Calculations on hafnium germanate (Cmmm) with hybrid DFT (HSE06) yield a calculated band gap of 3.37 eV. With the Boltzmann equation for a metal (r²SCAN, scaled by Ziman's formula, with PBEsol's spin-orbit correction), we obtain for Bi1 Te2 Zr3 (P-62m) (spin-orbit: if heavy) a phonon-limited resistivity at 77 K by Ziman's formula in r2SCAN, with any correction for spin-orbit coupling of 11.06 μΩ cm. Calculations on tetragonal PdBi₂ with DFT (r2SCAN) yield an energy of formation of -0.15 eV per atom. With DFT (r2SCAN), we obtain for Ba1 O8 Si2 Sr3 (P-1) an energy of formation of -3.29 eV per atom. With r²SCAN, of the electrons alone, at long wavelengths, we obtain for Mg1 O2 Zn1 (Pmc2₁) a birefringence of 0.029 and a refractive index of 1.841. With DFT (r2SCAN), we obtain for B22 P3 S4 (P-3m1) a static permittivity of 6.5. Calculations on Be1 Co1 Fe1 V1 (F-43m) with DFT (r2SCAN) yield a bulk modulus of 245 GPa. With DFT (r2SCAN), we obtain for the (121) facet of Mo3 Ta1 (Immm) a work function of 3.90 eV. With DFT (r2SCAN), we obtain for the (001) facet of Al4 Ge3 Os8 Si6 (C2/c) (remark: may be polar) a surface energy of 2.03 J/m². Calculations on Ca4Al5O10(AsO4) (Cm) with DFT (r2SCAN) yield a shear modulus of 52 GPa and a Young's modulus of 133 GPa. Experiment gives MgS (Fm-3m) a density of 2.68 g/cm³ (cubic, theoretical density). With hybrid DFT (HSE06), we obtain for niningerite (magnesium sulphide) a calculated least direct gap of 4.86 eV, a density of 2.67 g/cm³ and an energy above competing phases of -801 meV/atom. With DFT (PBEsol), we obtain for N1 Th2 (R-3m) a bulk modulus of 69 GPa. With r²SCAN+U, we obtain for NiGeO3 (P21/c) a bulk modulus of 135 GPa. Calculations on Cu1 Ir1 O2 (R-3m) (temperature: 300) with Boltzmann equation in the hybrid HSE06 yield a mean lattice thermal conductivity in HSE06 at 300 K of 102.8 W/(m K), a lattice thermal conductivity in its worst direction at 300 K by the Boltzmann equation in HSE06 of 70.60 W/(m K), a ratio of the best direction's lattice thermal conductivity to the worst's at 300 K by the Boltzmann equation in HSE06 of 1.68, a mean width of the phonons, as a share of their frequency, at 300 K by the Boltzmann equation in HSE06 of 0.22 % and a share of the lattice thermal conductivity that is tunnelling between modes at 300 K by the Boltzmann equation in HSE06 of 0.07 %. With r²SCAN with independent particles and HSE06's gap, we obtain for As4 Cd1 Si2 Zn1 (I-4) a spread of the onset of absorption between polarisations of 0.12 eV, an electronic permittivity by independent particles of 10.44, a limiting solar efficiency of a film 500 nm thick of 23.2 % and an absorption coefficient at 589 nm of 2.51 per μm. Calculations on AgSe (F-43m) (wavelength: 633, thickness: 10) with DFT (r2SCAN) yield a contrast of the reflectance between polarisations at 633 nm of 0 points. Calculations on the (130) facet of Ca2 O5 Tl2 (Cmc2₁) with DFT (r2SCAN) yield an ionization potential of 4.85 eV. When CuAl2 (I4/mcm) is measured, the shear modulus is 41.4 GPa (4.2 K, ultrasonic pulse-echo) and the Young's modulus is 110 GPa. With r²SCAN+rVV10, we obtain for fluorite-type copper dialuminide a shear modulus of 63 GPa and a Young's modulus of 158 GPa. With r²SCAN+rVV10, we obtain for Mg2AgB2 (R-3m) a net moment of 0.00 μB per atom. With DFT (r2SCAN), we obtain for NaCa3Nb4O12 (Pmmn) an energy of formation of -3.00 eV per atom. With HSE06+D3, we obtain for Ga3 S1 Se2 (C2/m) a net moment of 0.00 μB per atom. Calculations on the (3-50) facet of B3 Be2 C2 N7 (P1) with r²SCAN+rVV10 (remark: may be polar) yield a surface energy of 3.02 J/m². With r²SCAN+rVV10, we obtain for S3 Sn2 Tl2 (C2/c) an energy of formation of -0.49 eV per atom. Calculations on Ac1 K1 Te2 (R-3m) with r²SCAN+rVV10 yield a bulk modulus of 27 GPa. With HSE06, with r²SCAN's spin-orbit correction, we obtain for RhSbSe (Pbca) (wavelength: 980, thickness: 1000, diameter: 20, bias: 1, gap: HSE06, bands: hse06) a calculated band gap in the photodiode of 1.07 eV. With r²SCAN+rVV10, we obtain for Mo2 S4 Se2 Si1 (P-3m1) an energy of formation of -0.79 eV per atom. Calculations on barium orthotellurate (P2₁/c) with DFT (r2SCAN) yield an energy of formation of -2.50 eV per atom. Calculations on Ge2SiAs (R-3m) with r²SCAN+D4 yield a density of 4.59 g/cm³ and an energy above competing phases of 59 meV/atom. With hybrid DFT (HSE06), we obtain for Cd1 O6 Sn2 Sr1 (R-3) a calculated band gap with spin-orbit coupling of 3.53 eV and an energy above competing phases of 30 meV/atom. With r²SCAN, without spin-orbit coupling, over all directions, we obtain for Ca2OCl2 (P21/c) a mean electron mass of 0.46 electron masses. With DFT (r2SCAN), we obtain for wurtzite-derived Zn₂PN₃ a lattice thermal conductivity in its best direction at 300 K by the Boltzmann equation in r2SCAN of 33.73 W/(m K). With DFT (r2SCAN), we obtain for Al2 As1 Bi3 In2 (Cmm2) a net moment of 0.00 μB per atom.